Simulation summary

formula, functional, volume [Å³/atom], measured
L21 HfNi₂Ga, LDA, 12.9, volume 13.81 Å³/atom (diffraction)